- Cs2InBiBr6 (Fm-3m), +2% biaxial strain in the (001) plane: GW (G₀W₀@r²SCAN) computed smallest direct gap 2.161 eV
- C5H13Cl3N2Cd (P21): LAK mean electron mass 1.15 electron masses
- La2SbS (Imma), constrained to the La2SbSe lattice: PBEsol density of states within about 0.4 eV of the Fermi level 0.448 states/eV per atom
- Ti8NiZn3 intermetallic (P4/mmm): PBEsol energy of formation -0.2 eV per atom
- RhCo7 intermetallic (P-6m2), biaxial ε∥ = +1.2%, (11-20) plane: HSE06 net moment 1.8 μB per atom
- Mn2Co3In (P-3m1): PBEsol (remark: doubtful) density of states within about 0.4 eV of the Fermi level 0.834 states/eV per atom, spin polarisation near the Fermi level 51.20 %
- Ag2SrGeS2Se2 (P2_12_12): PBEsol volume 23 Å³ per atom
- indium aluminum gallium arsenide (In8AlGaAs10) (Cm), ε_[010] = +1%, uniaxial: PBEsol energy relative to the unstrained cell 0.632 meV/atom, uniaxial stress, positive in tension 0.770 GPa
- yttrium sodium lead sulfide (YNaPb2S4) (P2/m): LAK (remark: doubtful: it includes the strain energy of another functional's geometry) energy of formation -1.4 eV per atom
- Cu3Au-type Pt3Ti: r2SCAN volume 15 Å³ per atom [measured: volume 14.80 Å³/atom (diffraction)]
- AlMg2NaSeS3 (Cm), biaxial ε∥ = +1%, (010) plane: GLLB-SC (remark: doubtful) hole mass (harmonic mean over directions) 2.053 m_e
- yttrium scandium oxide (Y3ScO6) (R-3), biaxial ε∥ = +2.25%, (10-10) plane: DD-r²SCANH computed band gap 6.9 eV
- CaCoSb2 (P4/nmm): SevenNet-0 (machine-learned potential) lowest optical phonon at the zone centre (negative if imaginary) -44.31 cm⁻¹
- MoWFe2As4 (Pm): PET-OMat-S (machine-learned potential) shear modulus (Hill average) 71.59 GPa, Young's modulus (Hill average) 183.9 GPa, Poisson's ratio (Hill average) 0.285, longitudinal speed of sound in a polycrystal 5.080 km/s, transverse speed of sound in a polycrystal 2.787 km/s, elastic Debye temperature 370.5 K
- HfZn3Ga3 intermetallic (R-3m), biaxial ε∥ = -0.5%, (0001) plane: r2SCAN strain normal to the (0001) plane 0.233 %
- lithium calcium silver arsenide (Li2CaAg2As2) (R-3m), ε_[0001] = +0.75%, uniaxial: r2SCAN mean transverse strain -0.054 %
- Ru7Cu intermetallic (Fm-3m): PBEsol density of states within about 0.2 eV of the Fermi level 1.276 states/eV per atom
- MnCaAsH (P4/nmm): LDA density of states within about 0.2 eV of the Fermi level 0.383 states/eV per atom, spin polarisation near the Fermi level -30.42 %, largest spin moment on one atom 1.610 μB, magnetocrystalline anisotropy (positive for an easy axis) 0.067 meV/atom, magnetocrystalline anisotropy per volume (positive for an easy axis) 0.736 MJ/m³, orbital moment of the most magnetic element 0.043 μB
- Mg2RuAl intermetallic (P6_3/mmc): TM energy of formation -0.1 eV per atom
- Hf2MnIn intermetallic (P4/mmm): PET-OMat-S (machine-learned potential) lowest optical phonon at the zone centre (negative if imaginary) 68.00 cm⁻¹
- C5H10N10O2 (P-1): r²SCAN+D4 (remark: doubtful) mean electron mass 6.20 electron masses
- Ti3Sn (Pm-3m), +1.6% biaxial strain in the (001) plane, other dimensions held: PBEsol (remark: doubtful: the average over energy may be far from the value at the Fermi level itself, and can even change the other way) density of states within about 0.2 eV of the Fermi level 1.483 states/eV per atom
- molybdenum cobalt nickel silicide (MoCoNi2Si5) (Imm2), biaxial ε∥ = +1%, (100) plane: r2SCAN volume 13 Å³ per atom
- In5AlP6 (Pm): PET-MAD-S 1.6 (machine-learned potential) shear modulus (Hill average) 32.37 GPa, Young's modulus (Hill average) 83.61 GPa, Poisson's ratio (Hill average) 0.291, Vickers hardness (empirical estimate) 4.888 GPa, longitudinal speed of sound in a polycrystal 5.001 km/s, transverse speed of sound in a polycrystal 2.714 km/s
- H5NCl2 (Imm2), sheared by +5.4% between the [010] and [001] axes: HSE06+D3 mean distance to the nearest neighbour 1.218 Å, shortest distance from N to its first shell of neighbours 1.025 Å, longest distance from N to its first shell of neighbours 1.032 Å
- Ba2HfSe4 (P21/m), +1.12% shear strain between [100] and [010]: r²SCANh computed smallest direct gap 3.097 eV
- calcium iron chloride (CaFeCl5) (C2/c): PBEsol (remark: not the ground state; doubtful: the gap is so narrow that the bands may be inverted) hole mass (harmonic mean over directions) 1.103 m_e
- strontium yttrium selenide (SrY2Se4) (P2/m): PBEsol mean electron mass 0.40 electron masses
- MnCo2Al5 intermetallic (I4/mmm): PET-OMat-S (machine-learned potential) bulk modulus 130 GPa
- InGa3P3Sb (P3m1): LDA volume 23 Å³ per atom
- TaW4MoN6 (P3m1): PBEsol volume 12 Å³ per atom
- Hf6NiPt intermetallic (Pm-3), constrained to the Nb6NiPt lattice: HSE06 density of states within about 0.2 eV of the Fermi level 0.647 states/eV per atom